Simulation summary

CrPSe3 [#12]
functional: r2SCAN
crystallographic density Dx: 4.42 g/cm^3
formation energy ΔEcp relative to the most competing phases: 71 meV/atom
cohesive energy: 3.30 eV per atom
electronic DOS g(EF): 0.21 per eV per atom

Ir2Co [#166]
functional: r2SCAN
formation energy: 0.05 eV per atom

Fe4As5Te3 [#1]
functional: r2SCAN
crystallographic density Dx: 7.78 g/cm^3
formation energy ΔEcp relative to the most competing phases: 23 meV/atom
cohesive energy: 3.42 eV per atom

Na3GaO(O2)2 [P-1]
functional: r2SCAN
EST(h⁺): 1.80 eV
STH level depth: 3.46 eV

GdNaGe38Se8S32 [#2], pH: 7
functional: a Pourbaix diagram (r2SCAN, with tabulated energies of ions and oxides)
Pourbaix decomposition energy at pH 7 and 1.23 V: 5.37 eV per atom
fraction of non-O, non-H atoms dissolved or released as gas at pH 7 and 1.23 V: 100 %
PBR based on oxygen-containing solid products (pH 7, 1.23 V): 0.0

barium triselenide (BaSe3) [#113]
functional: r2SCAN+rVV10
crystallographic density Dx: 5.52 g/cm^3
formation energy ΔEcp relative to the most competing phases: -43 meV/atom
cohesive energy: 3.85 eV per atom
experiment: density 5.52 g/cm³ (BaS3 type, X-ray powder diffraction)

aluminum nitride (AlN) [#225]
functional: r2SCAN+rVV10
total magnetic moment per atom: 0.00 μB per atom

zinc tin nitride (ZnSnN2) [#156]
functional: HSE06
theoretical minimum vertical gap between the valence and conduction bands: 2.05 eV
theoretical band gap in the presence of spin-orbit coupling: 1.77 eV
crystallographic density Dx: 7.27 g/cm^3
formation energy ΔEcp relative to the most competing phases: 172 meV/atom

MnGeO4 [#84]
functional: r2SCAN
V/N: 11.3 Å3/atom

PtGe2Te2I4 [#164], Cu_Ge
functional: derived from HSE06, and from a hydrogen-like model (on r2SCAN+rVV10's band mass), and from the study of a defect (r2SCAN+rVV10, against HSE06's band edges)
formation energy of the ionized Cu dopant with the Fermi level at the valence band maximum: -0.01 eV

sodium selenide (Na2Se) [#194]
functional: HSE06+D3
V/N: 24.4 Å3/atom
experiment: Na2Se (Fm-3m): volume 26.31 Å³/atom (diffraction)

monoclinic calcium gallate
functional: r2SCAN
V/N: 13.0 Å3/atom
experiment: volume 13.29 Å³/atom (diffraction)

HoNaGe2Te4 [#55]
functional: r2SCAN+rVV10
crystallographic density Dx: 5.88 g/cm^3
formation energy ΔEcp relative to the most competing phases: 33 meV/atom

InNi21B20 [#221]
functional: r2SCAN
formation energy: -0.24 eV per atom

TaScPbBaO6 [#160]
functional: DD-r2SCANH with spin-orbit coupling
offset of the lowest direct gap above the band gap computed with DD-r²SCANH: 0.18 eV

Zn2PI [#33], Li_Zn
functional: r2SCAN+rVV10, against HSE06's band edges
acceptor transition level relative to the valence band maximum: 0.76 eV
min(ET − EV, EC − ET) for the deepest defect level: 0.76 eV

YKCs2H6 [#4]
functional: r2SCAN+U ΔSCF, scaled to measurement
estimated energy of the first Ce³⁺ 4f–5d absorption band: 2.10 eV

Al8Ba3RaO16 [#162]
functional: r2SCAN
formation energy: -3.31 eV per atom

Ta6IrCr5O24 [#10]
functional: r2SCAN+U
remark: the magnetic order is undecided
total magnetic moment per atom: 0.08 μB per atom

Hf2MnHg2 [I4/mmm]
functional: r2SCAN
total magnetic moment per atom: 0.00 μB per atom

Mo2SiC [#194]
functional: r2SCAN
total magnetic moment per atom: 0.00 μB per atom

CuLuSe2(101) surface [#62]
functional: r2SCAN
ionization potential: 5.04 eV

tantala (Ta2O5) [#12]
functional: r2SCAN+rVV10
shear modulus: 37 GPa
Young modulus: 96 GPa
experiment: Ta2O5 (phase not stated): shear modulus 58 GPa (effective C44 of textured sputtered film, surface acoustic waves), Young's modulus 119 GPa (film, e-beam deposited on Co-Cr substrate)

ordered Mg0.8Zn0.2O [#12]
functional: r2SCAN+rVV10
K0: 175 GPa